DFT-PBEsol gives rhombohedral CuGaO₂ [R3m] (ε_biax = +1.5% in the (0001) plane) a lattice constant a of 3.296 Å, a lattice constant c of 15.34 Å, a density of 5.704 g/cm³, a mean distance to the nearest neighbour of 1.910 Å, a shortest distance from Cu to its first shell of neighbours of 1.962 Å and a longest distance from Cu to its first shell of neighbours of 1.962 Å. When unstrained CuGaO2 (R-3m) is measured, the density is 6.034 g/cm³ (X-ray).
vdW-DF-cx gives VMn [Pm-3m] a volume of 11.5 Å³/atom. Experimentally, VMn (Pm-3m) has a volume of 12.19 Å³/atom (diffraction).